How well do first-principles methods describe LaCo2 (Fd-3m)?

### Lattice constant a
| source | value | notes |
|---|---|---|
| experiment | 7.449 Å | - |
| PBEsol | 7.14 Å | calculated |